Q: What does r2SCAN meta-GGA give for Co2GaNb in Fm-3m, cubic?
A: The net magnetization is 0.5 μB per atom.
Experimentally, it has a saturation moment per atom of 0.4475 μB (10 K, magnetization).

Q: What does HSE06 hybrid DFT give for the (11-20) facet of Cd2Gd in P6/mmm, hexagonal (9.8 Å film)?
A: The net magnetization is 2.7 μB per atom.

Task: estimate the r2SCAN meta-GGA result for the (0001) facet of hexagonal terbium(III) oxide (5.8 Å film).
Answer: net magnetization 2.4 μB per atom

Q: What does DFT (PBEsol) give for the (111) surface of Ti2Co6B in Fm-3m (4.2 Å film)?
A: The net magnetization is 0.5 μB per atom.

Q: What does B3LYP give for CaCu3Ge3O12Si in R-3, rhombohedral?
A: The net magnetization is 0.1 μB per atom.

Q: What does r2SCAN meta-GGA give for copper chromium disulfide (CuCrS2) in R3m, rhombohedral?
A: The net magnetization is 0.8 μB per atom.

Task: estimate the HSE06 hybrid DFT result for FeNbNi2 in I4/mmm, tetragonal.
Answer: net magnetization 0.6 μB per atom

Q: What does HSE06 hybrid DFT give for the (010) facet of Cr2HfN5Zr2 in C2/m, monoclinic (8.9 Å film)?
A: The net magnetization is 0.6 μB per atom.

Q: What does DFT (PBEsol) give for the (110) facet of Ag2Cr2S6Sn in C2/m, monoclinic (10.3 Å film)?
A: The net magnetization is 0.5 μB per atom.

Task: estimate the vdW-DF2 result for Sc3Mn2PdGe3 in Amm2 (remark: not the ground state).
Answer: net magnetization 0.4 μB per atom

Task: estimate the DFT (PBEsol) result for the (110) facet of AsMn2V in Fm-3m, cubic (4.0 Å film) (remark: doubtful).
Answer: net magnetization 0.5 μB per atom

Task: estimate the HSE06 hybrid DFT result for the (110) facet of Fe2Mn4Ni3Pt in P4mm, tetragonal (4.0 Å film).
Answer: net magnetization 2.6 μB per atom

Task: estimate the DFT (PBEsol) result for a film with its surfaces parallel to the (001) planes of Pd8PtSn2 (about 12 Å thick (on the ordered crystal's own axes), with Ni for the outermost Pd).
Answer: net magnetization 0.1 μB per atom

Task: estimate the r²SCAN+rVV10 result for the (100) facet of AgSrTe3V in P21/m, monoclinic (7.6 Å film).
Answer: net magnetization 0.3 μB per atom

Q: What does HSE06 hybrid DFT give for the (11-20) surface of UHg2 in P6/mmm (5.1 Å film)?
A: The net magnetization is 1.2 μB per atom.

Task: estimate the HSE06 hybrid DFT result for Mn2Ta2O7 in C2/m (remark: not the ground state).
Answer: net magnetization 0.9 μB per atom

Q: What does GAM give for a film with its surfaces parallel to the (100) planes of CoRh2W (about 8 Å thick ({0001} on the underlying hexagonal axes))?
A: The net magnetization is 0.3 μB per atom.

Task: estimate the PBEsol+SOC result for the (0001) facet of CrIr3 in P63/mmc, hexagonal (4.3 Å film).
Answer: net magnetization 0.4 μB per atom

Task: estimate the r2SCAN meta-GGA result for the (100) facet of tetragonal rutile vanadium dioxide (9.1 Å film).
Answer: net magnetization 0.3 μB per atom

Q: What does r2SCAN meta-GGA give for the (100) facet of Cu2NiO3 in Pmmn, orthorhombic (7.9 Å film) (remark: not the ground state)?
A: The net magnetization is 0.3 μB per atom.

Task: estimate the BEEF-vdW result for TiCo3Al2 in P4/mmm.
Answer: net magnetization 0.2 μB per atom

Task: estimate the DFT (PBEsol) result for the (100) surface of LaCo2SiP in I4mm (5.9 Å film).
Answer: net magnetization 0.0 μB per atom

Q: What does MS-B86bl give for Hf2VSe6 in R-3 (remark: doubtful: the cells may be in different spin or electronic states, so their differences needn't come from the stated change)?
A: The net magnetization is 0.1 μB per atom.

Q: What does DFT-LDA give for Co2Ni4Pd3 in C2/m, monoclinic?
A: The net magnetization is 0.8 μB per atom.

Task: estimate the DFT (PBEsol) result for IrNi2Pd3 in Amm2, orthorhombic.
Answer: net magnetization 0.4 μB per atom

Q: What does DFT (PBEsol) give for the (001) surface of Pt2Ni5 in C2/m (17.0 Å film)?
A: The net magnetization is 0.6 μB per atom.

Q: What does r2SCAN meta-GGA give for the (11-20) facet of Co2FeNi in R3m, rhombohedral (3.7 Å film)?
A: The net magnetization is 1.9 μB per atom.

Q: What does MS-B86bl give for Al6FeGa2 in P-62m, hexagonal?
A: The net magnetization is 0.0 μB per atom.

Q: What does HSE06 hybrid DFT give for Co5Fe2Si in Pbam, orthorhombic?
A: The net magnetization is 1.8 μB per atom.

Task: estimate the r2SCAN meta-GGA result for the (111) facet of Co3Si in Pm-3m, cubic (11.9 Å film).
Answer: net magnetization 1.0 μB per atom

Task: estimate the LAK result for In2MnTi2S6 in C2/m.
Answer: net magnetization 0.5 μB per atom

Q: What does r2SCAN meta-GGA give for BaMo2O6 in P-31m, trigonal?
A: The net magnetization is 0.2 μB per atom.